Computed values

Formula; Symmetry; Case; Theory; Remark; Result; experiment
Li5HBr3F; Cm; -; DFT-r2SCAN; without LO-TO splitting; ω_max(Γ) 1015 cm⁻¹; -
CuGaSeTe; I212121; -; TM; -; E_form -0.27 eV per atom; -
Cd4HgTe5; Imm2; -; DFT-HSE06; -; computed smallest valence-to-conduction band gap at the same k-point 1.151 eV; Cd4HgTe5 (alloy, F-43m): band gap = 1.05 eV (300 K, optical transmission)
L12 Ag3In; -; uniaxial strain ∥ [111]: -1%; DFT-r2SCAN; doubtful: the k-mesh, or the interpolation on it, may be too coarse; volume per atom 18.3 Å³/atom; unstrained Ag3In (Pm-3m): volume = 17.79 Å³/atom (diffraction)
B2 ruthenium monoaluminide; Pm-3m; -; DFT-PBEsol; -; volume per atom 13.2 Å³/atom; volume = 13.39 Å³/atom (diffraction)
In2Al4Se3S3; Cm; -; PET-OMat-S+D3(BJ) (machine-learned potential); -; "Voigt–Reuss–Hill shear modulus 14.06 GPa; Young's modulus E in the Hill approximation 35.15 GPa; maximum zone-centre vibrational frequency of the computational cell 455.8 cm⁻¹; ΔE_mix vs. C2/m InAl2S3 and C2/m InAl2Se3 -7.446 meV atom⁻¹; VRH Poisson's ratio 0.250"; -
MnNbVO6; P1; on the lattice of CuNbVO6; DFT-HSE06; -; computed Eg 2.16 eV; -
Na2HOCl; P21/m; -; DFT-r2SCAN; -; "calculated density 2.171 g/cm^3; average nearest-neighbour interatomic distance 1.854 Å; a-axis length 5.833 Å; unit-cell edge length b 3.634 Å; lattice parameter c 7.266 Å; angle β between the conventional lattice vectors a and c 102.1 °"; -
CsLiMgTe2; C2/m; -; DFT-r2SCAN; without LO-TO splitting; ω_max(Γ) 328 cm⁻¹; -
MnCu2Ga; Fm-3m; -; DFT-HSE06; -; magnetization M 1.07 Bohr magnetons per atom; -
Sr4N2HI; R-3m; keeping the Ba4N2HI lattice; PBE0+SOC; without LO-TO splitting; ω_max(Γ) 543 cm⁻¹; -
Al7P3As2Sb2; R3m; on the lattice of Ga7P3As2Sb2; B3LYP; -; computed Eg 1.42 eV; -